First-principles data

[GW (G₀W₀@PBE)] rhombohedral KNbO₃ (space group R3m, no. 160), +1.6% biaxial strain in the (0001) plane, other dimensions held: calculated smallest direct gap = 5.105 eV
[GFN1-xTB (tight binding)] ordered AlP₀.₄As₀.₆ (space group Imm2, no. 44): shear modulus (Hill average) = 32.24 GPa, Young's modulus (Hill average) = 83.56 GPa, Poisson's ratio (Hill average) = 0.296, Vickers hardness (empirical estimate) = 4.869 GPa, longitudinal speed of sound in a polycrystal = 5.844 km/s, transverse speed of sound in a polycrystal = 3.147 km/s
[r2SCAN+rVV10] SbB₇N₈ (space group Pmm2, no. 25): calculated band gap = 0.00 eV
[rigid-ion Morse (force field)] ordered Ge₀.₂₅Si₀.₇₅O₂ (space group R3m, no. 160): volume = 17.9 Å³/atom
[r2SCAN] Al₃P₂As (space group Imm2, no. 44): hole mass (harmonic mean over directions) = 0.366 m_e, shear modulus (Hill average) = 49.87 GPa, Young's modulus (Hill average) = 125.4 GPa, Poisson's ratio (Hill average) = 0.257, Vickers hardness (empirical estimate) = 7.530 GPa
[PBE] La₂YLuO₆ (space group P3m1, no. 156) (remark: doubtful): hole mass (harmonic mean over directions) = 1.211 m_e
[PBE] fluorite-type NbH₂ (space group Fm3̄m, no. 225): bulk modulus = 180 GPa
[r2SCAN+rVV10] CdCl2-type NiCl2 (space group R-3m), +2% biaxial strain in the (0001) plane, other dimensions held: net magnetic moment = 0.67 μB/atom
[PBEsol] TaW₂MoN₄ (space group P3m1, no. 156), +1.2% biaxial strain in the (0001) plane: volume = 12.1 Å³/atom
[PBE+U] Ag₆MnO₅ (space group Cmcm, no. 63): largest spin moment on one atom = 3.860 μB
[PET-OMAD-S (machine-learned potential)] CSi₃ (space group P4̄m2, no. 115) (remark: without LO-TO splitting): highest zone-center phonon frequency = 648 cm-1
[r2SCAN] ordered Cd₀.₅Zn₀.₅S (space group P4̄m2, no. 115), on the lattice of CdZnSe2: calculated band gap = 1.49 eV
[PBEsol] PtPd₃Ge₄ (space group Pm, no. 6), -2% biaxial strain in the (001) plane: density of states within about 0.2 eV of the Fermi level = 0.313 states/eV per atom, energy relative to the unstrained cell = 7.636 meV/atom, mean in-plane stress, positive in tension = -3.863 GPa
[rev-vdW-DF2] AlBP₂ (space group Pmma, no. 51): density of states within about 0.2 eV of the Fermi level = 0.034 states/eV per atom
[MACE-MPA-0+D3(BJ) (machine-learned potential)] WS₂ (space group P6₃/mmc, no. 194), -2.4% uniaxial strain along [11-20]: volume = 17.7 Å³/atom; vs experiment: unstrained WS2 (P63/mmc): volume = 17.68 Å³/atom (diffraction)
[GFN1-xTB (tight binding)] ordered Sn₀.₁₂₅Si₀.₈₇₅ (space group R3, no. 146), at 6 GPa: lowest optical phonon at the zone centre (negative if imaginary) = 52.27 cm⁻¹